crystal; space group; system; theory; remark; result; experimental value
M'-YTaO₄; -; lead-for-yttrium substitution (PbY), substituted fraction x = 1/4; HSE06; -; "calculated largest energy gap near the Fermi level 3.252 eV; calculated highest occupied to lowest unoccupied eigenvalue gap 0.000 eV"; YTaO4 (P2/c): optical gap 5.1 eV (at an unstated temperature, from absorption and luminescence, on a powder)
Zr₂PtSi₂Ge; Pmn2₁; (100) face, thickness t = 6.0 Å; r²SCAN; -; electronic density of states near the Fermi level (within about 0.2 eV) 0.531 states/eV per atom; -
V₄Au₂CN; P3̄m1; (101̄0) face, thickness t = 10.1 Å; r²SCAN; doubtful: the cells may be in different spin or electronic states, so their differences needn't come from the stated change; surface energy σ 2.51 J m⁻²; -
LaInO; P4/nmm; (100) surface, 6.1 Å film; PBEsol; -; E_vac − E_F 2.88 eV; -
ZrGaAl2; I4/mmm; neutral Ga-on-Al antisite, 36-atom cell, from the pure elements; HSE06; doubtful: it includes the strain energy of another functional's geometry; formation energy E_f -0.02 eV; -
Sc₂MnPd₉; P4/mmm; -; PBEsol+DMFT; -; "largest local d moment surviving at long times in the paramagnet 4.087 μB; largest instantaneous d-shell moment m_inst 4.160 μB"; -
InB₄Sb₅; Cm; neutral missing boron atom (VB) (site 1 of 2), 30-atom cell, μ_i = μ_i(pure element); PBEsol; -; formation energy E_f -0.73 eV; -
SrMnSi; -; film, in (100) orientation,, roughly 10 angstroms thick, using the ordered phase's crystallographic axes; HSE06; doubtful; E_vac − E_F 3.03 eV; -
MnNiSe₂O₈; P3̄m1; -; r2SCAN0; not the ground state; "calculated largest energy gap near the Fermi level 5.078 eV; calculated highest occupied to lowest unoccupied eigenvalue gap 5.078 eV; maximum local spin moment 4.593 μB"; -
Be₂HgZnS₄; Cm; neutral missing mercury atom (VHg), 32-atom simulation cell; PBEsol+D3(BJ); -; "calculated largest energy gap near the Fermi level 1.790 eV; calculated highest occupied to lowest unoccupied eigenvalue gap 0.000 eV"; -
WMo₈; I4/mmm; neutral tungsten antisite on the molybdenum site (WMo) (next to 6 Mo and 2 W), 27-atom simulation cell; PBEsol; -; electronic density of states near the Fermi level (within about 0.4 eV) 0.626 states/eV per atom; -
BaRhO₆I; P312; (112̄0) face, thickness t = 5.2 Å; SevenNet-l3i5 (machine-learned potential); -; surface energy σ 0.45 J m⁻²; -